Simulation summary

cubic Ga₄CdMgO₈ (space group F4̄3m), -2% biaxial strain in the (001) plane
functional: HSE06@PBE
computed minimum direct band gap: 3.675 eV

hexagonal boron nitride, +1.5% biaxial strain in the (0001) plane
functional: GW (G0W0@PBE)
computed minimum direct band gap: 4.784 eV
expt.: BN (hexagonal layered, P63/mmc): smallest direct gap 6.36 eV (film, 300 K, photocurrent excitation spectroscopy)

hexagonal ZnKP (space group P6₃/mmc), -1% biaxial strain in the (0001) plane
functional: GW (G0W0@PBEsol)
computed minimum direct band gap: 1.450 eV

trigonal ordered Al₀.₅Ga₀.₅N (space group P3m1), -1% uniaxial strain along [1-100]
functional: PBE
computed minimum direct band gap: 2.662 eV

trigonal platinum disulphide (PtS₂) (space group P3̄m1)
functional: r2SCAN+rVV10
remark: doubtful: it relaxed to a cell whose proportions differ from the given one's by over 8%
computed minimum direct band gap: 1.053 eV

orthorhombic Ti₂ZrPb₃O₉ (space group Pmm2), +2% biaxial strain in the (010) plane
functional: r²SCAN
computed minimum direct band gap: 2.700 eV

Ga2AlPAs2 (space group C2)
functional: HSE06@PBE
computed minimum direct band gap: 2.062 eV

trigonal Al₂InN₃ (space group P3m1), -3% uniaxial strain along [1-100]
functional: HSE06@PBE
computed minimum direct band gap: 1.466 eV

rhombohedral Ge₂BiSbTe₅ (space group R3m)
functional: HSE06
computed minimum direct band gap: 0.493 eV

tetragonal TaLuCa₂O₆ (space group P4/mmm)
functional: PBE
remark: doubtful
computed minimum direct band gap: 1.616 eV

monoclinic PtSnS₂Se₂ (space group Pm)
functional: LDA
remark: doubtful: the gap is so narrow that the bands may be crossed or inverted
computed minimum direct band gap: 0.472 eV

14H-carborundum
functional: r²SCAN
computed minimum direct band gap: 3.369 eV
expt.: SiC (cubic, F-43m): smallest direct gap 6.0 eV (300 K)

tetragonal strontium aluminum niobate (Sr₂AlNbO₆) (space group P4/mmm)
functional: SCAN
computed minimum direct band gap: 1.402 eV

rhombohedral ZnK₄P₂ (space group R3̄m), +1% biaxial strain in the (0001) plane, other dimensions held
functional: PBE+rVV10L
computed minimum direct band gap: 0.999 eV

Pb2SSe (space group P3m1)
functional: HSE06
computed minimum direct band gap: 0.340 eV
expt.: PbS0.5Se0.5 (alloy, Fm-3m): band gap 0.33 eV (300 K)

monoclinic AlSc₅N₆ (space group C2/m)
functional: HSE06
computed minimum direct band gap: 1.430 eV